Al4P3As [Amm2] | AM05 | me* 0.30 mₑ
B1 AgCl | GGA-PBEsol | hole conductivity effective mass (directional harmonic mean) 0.630 mₑ
Nb4CNO2 [R-3m], 1/1 superlattice | GGA-PBEsol | enthalpy of formation -1.3 eV per atom
Ta2SiS2, two-dimensional crystal, bilayer, 0° twist, S atop Ta | LDA | WF 5.3 eV
WSeTe, two-dimensional crystal, bilayer, parallel stacking, Se above a hollow site | optB86b-vdW | calculated VBM–CBM gap 0.8 eV
SrH2 [Fm-3m] | GGA-PBEsol | enthalpy of formation -0.6 eV per atom [measured: SrH2 (Pnma): formation enthalpy = -176.6 kJ/mol, or -0.60999 eV/atom (combustion or solution calorimetry)]
Ni2PtPdGe4 [Pm], 2/2 superlattice | GGA-PBE | enthalpy of formation -0.4 eV per atom
Al2Ga2AsP2Sb [Pm] | PET-MAD-S 1.6 (machine-learned potential) | bulk elastic modulus 67 GPa
SnMgO3 [Cm] | SevenNet-l3i5 (machine-learned potential) | atomic volume 12 Å³/atom
cubic perovskite PbCsBr3 | GGA-PBEsol | me* 0.19 mₑ
MoSSe, sheet, two layers, turned 180°, S over Se | PBE+D3(BJ) (remark: doubtful) | VBM depth below vacuum 4.6 eV
CoFeB2 [Pmn2_1] | MACE-MPA-0 (machine-learned potential) | bulk elastic modulus 261 GPa
Ir2Pd3 [Immm] | GGA-PBE (remark: doubtful: it includes the strain energy of another functional's geometry) | enthalpy of formation 0.2 eV per atom
Ti2AlBi [Pmma] | PET-OMat-S (machine-learned potential) | atomic volume 19 Å³/atom
ZrHfCN [P3m1], 1/1 superlattice | GGA-PBE | atomic volume 12 Å³/atom
K4Cl2IBr [P2/c], 2/2 superlattice | GGA-PBE | me* 0.41 mₑ
α-Ti [P6_3/mmc] | GGA-PBE | calculated VBM–CBM gap 0.0 eV [measured: band gap = 0 eV (a metal, no gap)]
InGaPBi [P3m1] | LDA | atomic volume 27 Å³/atom
Hf2N [P4_2/mnm] | GGA-PBE | atomic volume 15 Å³/atom
FeB-type TiSi | GGA-PBE | density of electronic states g(E) within roughly 0.4 eV on either side of the Fermi level 0.414 states/eV per atom
Pd2GeSi [Pmn2_1] | r²SCAN | calculated VBM–CBM gap 0.0 eV
NbTaHf2C2N2 [R3m], 2/2 superlattice | GGA-PBE | enthalpy of formation -1.2 eV per atom
zinc-blende GaAs | GGA-PBE | atomic volume 24 Å³/atom [measured: volume = 22.59 Å³/atom (diffraction)]
cinnabar-type HgTe | HSE06@PBE | calculated VBM–CBM gap 1.0 eV [measured: HgTe (F-43m): band gap = 0 eV (a semimetal, at an unstated temperature)]
MoNbSe2S2 [Cm], 1/1 superlattice | PBE+D3(BJ) | enthalpy of formation -0.9 eV per atom
tetragonal rutile SnO2 | PET-OMat-S (machine-learned potential) | atomic volume 13 Å³/atom [measured: volume = 11.92 Å³/atom (diffraction)]
In6As4SbP [P3m1], 1/1 superlattice | PET-OMAD-S (machine-learned potential) | shear modulus (VRH average) 23.78 GPa | E_VRH 61.96 GPa | C11 88.39 GPa | C12 36.51 GPa | C13 31.16 GPa | C33 96.89 GPa
calcite-type MnCO3 | GGA-PBEsol (remark: not the ground state) | atomic volume 10 Å³/atom [measured: volume = 10.28 Å³/atom (diffraction)]
CoNiAs2 [P-3m1] | GGA-PBEsol (remark: doubtful: it includes the strain energy of another functional's geometry) | enthalpy of formation -0.3 eV per atom
TiSeTe, two-dimensional crystal, bilayer, 0° twist, Se atop Ti | LDA | calculated VBM–CBM gap 0.0 eV
PdRh [R-3m], 2 + 2 superlattice | GGA-PBEsol | theoretical density 12.41 g/cm3 | average nearest-neighbor distance 2.664 Å | unit-cell parameter a 2.709 Å | c-axis lattice parameter 26.45 Å | average distance from Pd to its 12 nearest neighbors 2.724 Å | average distance from Rh to its 12 nearest neighbors 2.688 Å
wurtzite CdS [P6_3mc] | r²SCAN | hole conductivity effective mass (directional harmonic mean) 0.423 mₑ [measured: hole mass = 0.8 m_e (density-of-states)]